Simulation summary

orthorhombic Zr$_2$Pt$_2$BeSi (Pmn2$_1$) (non-spin-polarized) was studied in r²SCAN, where its volume per atom equals 15.8 A^3/atom.
Within r2SCAN+U, triclinic Cu$_2$Mn$_3$F$_{10}$ (P$\bar{1}$) is found to have a volume per atom of 12.5 A^3/atom.
orthorhombic CsReO$_3$S (Pnma) was studied in r²SCAN, where its volume per atom equals 23.4 A^3/atom.
Within HSEsol, orthorhombic K$_2$PdP$_2$ (Cmcm) is found to have a volume per atom of 25.8 A^3/atom. In the lab, K2PdP2 (Cmcm) shows a volume of 26.05 Å³/atom (diffraction).
Within r²SCAN, hexagonal La$_2$PtSi$_3$ (P6/mmm) is found to have a volume per atom of 22.0 A^3/atom.
tetragonal Li$_2$AlBS$_4$ (I$\bar{4}$) was studied in r²SCAN, where its volume per atom equals 17.4 A^3/atom.
cubic Sr$_2$NiSeO$_6$ (Fm$\bar{3}$m) was studied in r²SCAN, where its volume per atom equals 11.4 A^3/atom.
Within GGA-PBE, tetragonal EuIrAl$_4$Si$_2$ (P4/mmm) is found to have a volume per atom of 18.3 A^3/atom. Measurements on EuIrAl4Si2 (P4/mmm) find a volume of 18.18 Å³/atom (295 K, diffraction).
alpha-iron sesquioxide was studied in r2SCAN+rVV10, where its volume per atom equals 9.9 A^3/atom. Experiment gives it a volume of 10.06 Å³/atom (diffraction).
cubic Sc$_3$In (non-spin-polarized) was studied in GGA-PBE, where its volume per atom equals 23.2 A^3/atom. Experiment gives Sc3In (P63/mmc) a volume of 23.13 Å³/atom (diffraction).
Within GGA-PBE, hexagonal LuPt$_3$ (P6$_3$/mmc) is found to have a volume per atom of 17.1 A^3/atom. In the lab, LuPt3 (Pm-3m) shows a volume of 16.33 Å³/atom (diffraction).
rhombohedral Mn$_3$TiO$_6$ (R3) was studied in r2SCAN+rVV10, where its volume per atom equals 10.1 A^3/atom.